{"compound": "Bi2SnIn5SbTe", "space_group": "P1, no. 1", "method": "r2SCAN", "mean bond length at the Bi site for 4-fold coordination [Å]": 2.920}
{"compound": "tetragonal PbTiO3", "space_group": "P4mm", "system": "+0.75% uniaxial strain along [110]", "method": "PBEsol on HSE06 bands with spin–orbit coupling", "hole mobility μh at room temperature (averaged over directions) [cm² V⁻¹ s⁻¹]": 64.85, "longitudinal hole mobility μh (along the stress, T = 300 K) [cm² V⁻¹ s⁻¹]": 80.89, "average hole mobility perpendicular to the stress at room temperature [cm² V⁻¹ s⁻¹]": 56.84}
{"compound": "WTiSi2O8", "space_group": "Imm2, no. 44", "method": "PBEsol", "remark": "doubtful", "Debye temperature ΘD from the average sound velocity [K]": 684.5}
{"compound": "ordered InAs0.6Sb0.4", "space_group": "Imm2, no. 44", "method": "PBEsol", "computed energy gap [eV]": 0.00, "experiment": "InAs0.6Sb0.4 (random alloy without CuPt ordering, F-43m): band gap = 0.12 eV (film, 13 K, photoluminescence)"}